crystal, space group, case, method, volume [Å³ per atom], observed
LiZn3B, P6/mmm, -, PBE, 13.9, -
MgZnSi₂O₆, No. 8, -, PBE, 10.5, -
Sr₅V₃Cr₂O₁₅, No. 164, -, PBE+U, 12.5, -
SiGe, Pmma, +1% biaxial strain in the (001) plane, PBE, 22.2, -
wurtzite cadmium telluride, No. 186, wurtzite-type initial configuration, Stillinger-Weber (force field), 34.4, CdTe (F-43m): volume 34.01 Å³/atom (diffraction)
TaNbN, P31m, -, PET-OMAD-S (machine-learned potential), 13.2, -
SnGe₃, No. 160, +2% [0001] uniaxial strain, GFN1-xTB (tight binding), 26.4, -
Pb2ZrHfO6, Pmm2, -1.6% uniaxial strain along [001], CHGNet 0.3.0 (machine-learned potential), 14.8, -